We ran DFT (PBE) on PdSbTe (P213) and found that its volume per atom is 24.4 A^3/atom. In experiments on it, the volume is 23.27 Å³/atom (diffraction). When orthorhombic Rh₂NaGeAs (#62) is calculated with DFT (PBEsol), the volume per atom is 17.4 A^3/atom. When Ca2CrRuO6 (P21/m) is calculated with r2SCAN meta-GGA, the volume per atom is 11.0 A^3/atom. When hexagonal manganese sulfide (MnS) (#194) is calculated with r2SCAN meta-GGA, the volume per atom is 17.0 A^3/atom. As measured, MnS (F-43m) has a volume of 21.95 Å³/atom (diffraction). We ran r2SCAN+rVV10 on orthorhombic Ag₂GeTe₃ (#44) and found that its volume per atom is 30.8 A^3/atom. When orthorhombic lithium manganese sulfide (Li₂MnS₂) (#72) is calculated with r2SCAN meta-GGA, the volume per atom is 17.4 A^3/atom. When U2W3Si4 (P21/c) is calculated with DFT (PBE), the volume per atom is 16.7 A^3/atom. We ran r2SCAN+U on monoclinic potassium silver vanadium oxide (KAgV₂O₆) (#15) and found that its volume per atom is 15.1 A^3/atom. When tetragonal Ca-Mn-Sn compound CaMnSn (#129) is calculated with DFT (PBE), the volume per atom is 24.7 A^3/atom. In the lab, it shows a volume of 25.16 Å³/atom (diffraction). When orthorhombic Ni-Al compound Ni₅Al₃ (#65) is calculated with DFT (PBE), the volume per atom is 11.7 A^3/atom. We ran r2SCAN meta-GGA on M'-TaLuO₄ (#13) and found that its volume per atom is 11.9 A^3/atom. When TaLuO4 (P2/c) is measured, the volume is 11.92 Å³/atom (diffraction). When monoclinic potassium cobalt chloride (K₂CoCl₄) (#11) is calculated with r2SCAN meta-GGA, the volume per atom is 28.6 A^3/atom. Experiment gives K2CoCl4 (P21/c) a volume of 28.35 Å³/atom (diffraction).